rock-salt SZn was studied in DD-RSH-CAM with spin-orbit coupling, where its calculated minimum direct energy gap less the fundamental gap with the dielectric-dependent range-separated hybrid DD-RSH-CAM equals 2.51 eV.
Within HSE06, Li2PbMoO6 (R3) is found to have a calculated direct gap E_g^dir of 2.79 eV.
The (0001) surface plane of AsRbS2Ta2 (#194) (another termination) was studied in r2SCAN+rVV10, where its surface energy per unit area equals 1.3 J m⁻².
HgAl2S4 (I-4) was studied in derived from a search for surface states (r2SCAN), where its surface band gap relative to the bulk gap with the same functional equals 68 %.
Within PET-MAD corrected by r2SCAN, by classical dynamics, LiCaH3 (Pnma) (element: H, temperature: 600, vacancies: 2) is found to have a log₁₀ D*(H) (value or upper bound, 600 K, 2% H vacancies, MD with a DFT-corrected MLIP) of -5.53 cm²/s, a log σ_ion (or upper bound) for H at T = 600 K and 2% H-site vacancy concentration of -0.19 log₁₀ of S/cm and an activation energy of hydrogen self-diffusion with 2% vacancies on the hydrogen sublattice from molecular dynamics with a DFT-corrected interatomic potential of 0.22 eV.
Within HSE06, Br5InSeTi (#10) is found to have a calculated electronic band gap of 2.3 eV.
PtPb (P63/mmc) was studied in r2SCAN+rVV10, where its net spin moment equals 0.0 Bohr magnetons per atom.
Experiment gives Ru (hexagonal close packed, P63/mmc) a work function of 4.71 eV. The (10-12) surface of hcp Ru (P63/mmc) was studied in PBE, where its work function Φ equals 4.6 eV.
Within r2SCAN+rVV10, ScAu2Ga (Fm-3m) is found to have a formation enthalpy of -0.6 eV atom⁻¹.
Within PBE, NiSn2Sr (#63) is found to have a net spin moment of 0.0 Bohr magnetons per atom.
Tl2ZnF4 (C2/m) was studied in r2SCAN, where its formation enthalpy equals -2.2 eV atom⁻¹.
Within r2SCAN+rVV10, MgS3Zn2 (#36) is found to have a V/N of 20 Å³ per atom.
Within r2SCAN, 4H-SiC, doped with 10^15.4 cm⁻³ Al, grown at 1200 °C with anion share 1 (remark: an upper limit) is found to have a log₁₀ of the concentration of compensating charges in cm⁻³ of 12.
In the lab, BiO4Ta (P-1) shows a band gap of 2.77 eV (powder, UV-visible diffuse reflectance). triclinic BiO4Ta was studied in r2SCAN, where its calculated electronic band gap equals 3.4 eV.
Interstitial hydrogen in GeNbSb (#129) was studied in r2SCAN, where its binding energy E_b of one inserted H atom equals -1.22 eV, its volume change on inserting one H atom equals 4.4 Å³ and its Δμ_tot of the cell upon incorporation of a single H atom equals 0.00 μB.
Within PBEsol, Si: the Si(001) surface with 1 B, 2 P and 2 H added, and 2 Si removed, structure aed444 is found to have an energy relative to the initial configuration of -2.18 eV.
Within r2SCAN, the (01-12) surface plane of Al4CaCo2Si3 (#164) (spin polarisation off) is found to have a work function Φ of 4.2 eV.
Within r2SCAN, In2O3: In2O3 with 4 O added, in charge state −2, structure 2bbfd9 is found to have an energy relative to the initial configuration of -0.47 eV.
Within r2SCAN, NiS4V2 (#12) is found to have a formation enthalpy of -1.0 eV atom⁻¹.
SrBiO2I (Cmmm) was studied in DD-r2SCANH with spin-orbit coupling, where its calculated electronic band gap equals 4.1 eV.
ThCr2Si2-type Co2Si2Sr was studied in r2SCAN, where its V/N equals 17 Å³ per atom.
CuMnNi (#44) was studied in r2SCAN, where its net spin moment equals 0.0 Bohr magnetons per atom.
Within PBE, the (10-11) surface plane of N2SrTa (#166) is found to have a surface energy per unit area of 0.8 J m⁻².
F4NaTl (#123) (element: F, temperature: 800, vacancies: 0) was studied in PET-MAD corrected by r2SCAN, by classical dynamics, where its log₁₀ D*_F (800 K, perfect crystal, MD with DFT-corrected potential, value or upper limit) equals -5.13 cm²/s, its log σ_ion (or upper bound) for F in the ideal lattice at T = 800 K equals 0.23 log₁₀ of S/cm and its F diffusion activation energy E_a (pristine crystal, MD with a DFT-corrected MLIP) equals 0.30 eV.